First-principles data

DFT-PBE predicts that Mo3W2N5 in P-6m2 (ε_[0001] = +1.6%, uniaxial) has a computed band gap of 0.00 eV. r²SCANh gives GaAl3N4 in P-43m a computed band gap of 4.63 eV. In the lab, GaAl3N4 (alloy, P63mc) shows a band gap of 5.2 eV (film, doped, 295 K, photoluminescence). TASK gives TiSiC2 in R3m (ε_[0001] = +1%, uniaxial) a computed band gap of 1.84 eV. r²SCAN+D4 predicts that GaBAsSb in Pmm2 has a computed band gap of 0.00 eV.